We ran PBEsol on O3-NaScO2 in R-3m (+1.5% biaxial strain in the (0001) plane) and found that its energy difference ΔE with respect to the unstrained lattice is 4.864 meV per atom and its mean biaxial stress (tension positive) is 4.651 GPa. We ran GLLB-SC on ordered Cd0.25Zn0.75Te in Cm (at 12 GPa) and found that its hole effective mass (harmonic mean over directions) is 0.236 m₀. When CaCdO2 in P4/mmm is calculated with SevenNet-l3i5 (machine-learned potential), the average volume per atom is 13.9 Å³/atom. When BeSiN2 in P-6m2 is calculated with rSCAN, the electronic density of states near the Fermi level (within about 0.2 eV) is 0.074 states/eV per atom. When NbMoCN in P3m1 (+3% uniaxial strain along [1-100], other dimensions held) is calculated with PBEsol, the electronic density of states near the Fermi level (within about 0.2 eV) is 0.312 states/eV per atom, the energy difference ΔE with respect to the unstrained lattice is 14.49 meV per atom and the uniaxial stress (tension positive) is 14.53 GPa. When GeSi5C5Sn in Cm is calculated with PBEsol, the a is 5.664 Å, the lattice parameter b is 9.957 Å, the unit-cell edge length c is 5.712 Å, the theoretical density is 4.289 g cm⁻³, the mean nearest-neighbour (NN) spacing is 1.954 Å and the β angle of the conventional unit cell is 109.6 °. We ran PBE on Mg2STe in P4/mmm (at 4 GPa) and found that its conduction-band effective mass is 0.26 m₀. When MoSSe in P6_3mc (+2.4% biaxial strain in the (0001) plane) is calculated with GFN1-xTB (tight binding) (remark: doubtful: it relaxed to a cell whose proportions differ from the given one's by over 8%; without LO-TO splitting), the ω_max(Γ) is 354 cm^-1. As measured, MoSSe (Janus 2H-type monolayer, P3m1) has a highest zone-centre phonon of 441 cm⁻¹ (monolayer, 298 K, Raman).